Formula & Symmetry & Case & Functional & Result & measured \\
\hline
NiSi & - & film, in (001) orientation,, ca. 11 Å thick & GGA-PBE & unit cell dimension a 3.341 Å; cell length b 5.197 Å; mean nearest-neighbour distance 2.285 Å; thickness between the outermost atoms 9.926 Å & - \\
ordered Cd₀.₅Hg₀.₅S₀.₅Te₀.₅ & No. 160 & N-for-S substitution (N_S), 1 out of 7 & GGA-PBEsol & unit cell dimension a 4.287 Å; unit-cell parameter c 21.59 Å; mean distance between the dopant and its 4 nearest neighbours 2.191 Å; relative change in volume per atom -3.477 % & - \\
InP & - & film, in (110) orientation,, ca. 8 Å thick & GGA-PBEsol & unit cell dimension a 4.150 Å; cell length b 5.870 Å; mean nearest-neighbour distance 2.521 Å; thickness between the outermost atoms 6.735 Å & - \\
Si₅C₃Ge₂ & No. 8 & - & r2SCAN meta-GGA & unit cell dimension a 11.48 Å; cell length b 3.336 Å; unit-cell parameter c 8.364 Å & - \\
ordered GaTe₀.₅Se₀.₅ & No. 156 & - & PBE+D3(BJ) & unit cell dimension a 3.938 Å; unit-cell parameter c 16.17 Å; calculated density 5.293 g/cc; mean nearest-neighbour distance 2.512 Å; mean interlayer spacing ⟨d⟩ 8.085 Å & - \\
Al4As3Sb & Pmm2 & Bi substituting for Sb, 1 in 4 & r2SCAN meta-GGA & unit cell dimension a 4.107 Å; cell length b 8.227 Å; unit-cell parameter c 5.807 Å; mean distance between the dopant and its 4 nearest neighbours 2.674 Å; relative change in volume per atom 0.472 % & - \\
In₅Al₂As₇ & No. 8 & - & GGA-PBE & unit cell dimension a 7.420 Å; cell length b 4.284 Å; unit-cell parameter c 24.63 Å & - \\
Na2SeO3 & P321 & - & GGA-PBEsol & unit cell dimension a 5.592 Å; unit-cell parameter c 6.324 Å & - \\
PbSi₃C₂Ge₂ & No. 35 & - & GGA-PBE & unit cell dimension a 6.302 Å; cell length b 8.054 Å; unit-cell parameter c 5.472 Å; calculated density 5.510 g/cc; mean nearest-neighbour distance 2.118 Å; mean nearest-neighbour (NN) distance of silicon for a coordination number of 2 1.902 Å & - \\
ordered Hf₀.₅Ti₀.₅O₂ & No. 109 & - & r2SCAN meta-GGA & unit cell dimension a 6.667 Å; unit-cell parameter c 6.170 Å & - \\
ordered Ge₀.₂₅Si₀.₇₅ & No. 10 & - & GGA-PBEsol & unit cell dimension a 6.397 Å; cell length b 3.872 Å; unit-cell parameter c 6.697 Å & - \\
ordered Si₀.₅Sn₀.₅ & No. 44 & - & r2SCAN meta-GGA & unit cell dimension a 4.210 Å; cell length b 4.256 Å; unit-cell parameter c 18.10 Å; calculated density 4.508 g/cc; mean nearest-neighbour distance 2.547 Å; d_min (non-H atoms only) 2.448 Å & - \\
theta-CuGa2 & P4/mmm & - & GGA-PBEsol & unit cell dimension a 2.822 Å; unit-cell parameter c 5.742 Å & a = 2.83, c = 5.839 Å (diffraction) \\
PdPtSTe & No. 25 & Sb-for-Te substitution (Sb_Te), doped with 25% antimony & GGA-PBEsol & unit cell dimension a 3.685 Å; cell length b 3.737 Å; unit-cell parameter c 6.412 Å; mean distance between the dopant and its 4 nearest neighbours 2.550 Å; relative change in volume per atom 0.007 % & - \\
InGaAlP₃ & No. 8 & ε_biaxial = +1.6%, strain plane (100) in the ordered-cell basis & GGA-PBEsol & unit cell dimension a 13.04 Å; cell length b 4.012 Å; unit-cell parameter c 5.686 Å & - \\
FeB & No. 62 & - & DFT-LDA & unit cell dimension a 5.238 Å; cell length b 2.930 Å; unit-cell parameter c 3.921 Å; calculated density 7.356 g/cc; mean nearest-neighbour distance 1.939 Å; minimum interatomic distance 1.782 Å & a = 5.502, b = 2.948, c = 4.06 Å (300 K, diffraction, on the paper's own axes), density 6.75 g/cm³ \\
YScInN₃ & No. 12 & Cd-for-In substitution (Cd_In) (site 2 of 2), doped with 16.7% cadmium & r2SCAN meta-GGA & unit cell dimension a 10.44 Å; cell length b 4.721 Å; unit-cell parameter c 6.702 Å; mean distance between the dopant and its 6 nearest neighbours 2.486 Å; relative change in volume per atom 0.382 % & - \\
SiTe₂ & No. 164 & - & PBE+D3(BJ) & unit cell dimension a 3.747 Å; unit-cell parameter c 6.489 Å; calculated density 5.963 g/cc; mean nearest-neighbour distance 2.714 Å; mean interlayer spacing ⟨d⟩ 6.489 Å & SiTe2 (phase not stated): density 4.39 g/cm³ \\
NaNO2 & Imm2 & P substituting for O, 1 in 16 & r2SCAN meta-GGA & unit cell dimension a 3.540 Å; cell length b 5.490 Å; unit-cell parameter c 5.616 Å; ⟨dNN⟩ at the dopant site 1.564 Å; relative change in volume per atom 6.604 % & - \\
BiSb₃Se₆ & No. 160 & P-for-Se substitution (P_Se) (site 3 of 6), doped with 16.7% phosphorus & PBE+D3(BJ) & unit cell dimension a 3.996 Å; mean distance between the dopant and its 3 nearest neighbours 2.711 Å; relative change in volume per atom -4.792 % & - \\
Hf₃Sn₃N₈ & No. 166 & - & GGA-PBEsol & unit cell dimension a 6.395 Å; unit-cell parameter c 15.57 Å & - \\
Cu3SbSe4 & Fmm2 & - & r2SCAN meta-GGA & unit cell dimension a 8.005 Å; cell length b 8.011 Å; unit-cell parameter c 11.30 Å; calculated density 5.758 g/cc; mean nearest-neighbour distance 2.426 Å; mean nearest-neighbour (NN) distance of antimony for a coordination number of 4 2.610 Å & Cu3SbSe4 (I-42m): density 6 g/cm³ (298 K, pycnometric) \\
Sc3AlN4 & Cmmm & C substituting for N (next to 2 Al and 4 Sc), 6.25% C & GGA-PBEsol & unit cell dimension a 6.180 Å; cell length b 8.844 Å; unit-cell parameter c 3.107 Å; mean distance between the dopant and its 6 nearest neighbours 2.207 Å; relative change in volume per atom 0.761 % & - \\
Ga4N2PAs & P3m1 & Cd substituting for Ga (next to 4 N), 6.25% Cd & GGA-PBE & unit cell dimension a 3.595 Å; unit-cell parameter c 12.03 Å; mean distance between the dopant and its 4 nearest neighbours 2.311 Å; relative change in volume per atom 1.006 % & - \\
ZrTi₂N₃ & No. 71 & - & GGA-PBE & unit cell dimension a 3.092 Å; cell length b 4.391 Å; unit-cell parameter c 9.288 Å; calculated density 6.031 g/cc; mean nearest-neighbour distance 2.140 Å; minimum interatomic distance 2.112 Å & - \\
Au₃TaS₂Te₂ & No. 35 & Sb-for-S substitution (Sb_S), biaxially strained by -0.8% in the ordered crystal's own (010) plane, 1 out of 8 & DFT-LDA & unit cell dimension a 8.106 Å; cell length b 8.767 Å; unit-cell parameter c 5.881 Å; mean distance between the dopant and its 4 nearest neighbours 2.673 Å; relative change in volume per atom 0.161 % & - \\
TaP & No. 187 & - & GGA-PBE & unit cell dimension a 3.324 Å; unit-cell parameter c 3.337 Å; calculated density 11.02 g/cc; mean nearest-neighbour distance 2.543 Å; minimum interatomic distance 2.543 Å & TaP (I41md): density 11.1 g/cm³ (given as specific gravity) \\
Ba2Cu2PSb & P-6m2 & - & GGA-PBEsol & unit cell dimension a 4.348 Å; unit-cell parameter c 9.385 Å & - \\
YSc4N5 & Immm & - & GGA-PBE & unit cell dimension a 3.243 Å; cell length b 4.612 Å; unit-cell parameter c 16.26 Å & - \\
WReO₆ & No. 123 & - & GGA-PBE & unit cell dimension a 3.813 Å; unit-cell parameter c 7.631 Å & - \\
Cd₃Hg₃S₃Te₂Se & No. 157 & Ga-for-Hg substitution (Ga_Hg), 1 out of 9 & GGA-PBE & unit cell dimension a 7.646 Å; unit-cell parameter c 7.143 Å; mean distance between the dopant and its 4 nearest neighbours 2.536 Å; relative change in volume per atom -0.466 % & - \\
LiBC₅ & No. 38 & Ni-for-Li substitution (Ni_Li), doped with 16.7% nickel & GGA-PBE & unit cell dimension a 3.794 Å; cell length b 7.634 Å; unit-cell parameter c 4.434 Å; mean distance between the dopant and its 12 nearest neighbours 2.393 Å; relative change in volume per atom -1.556 % & - \\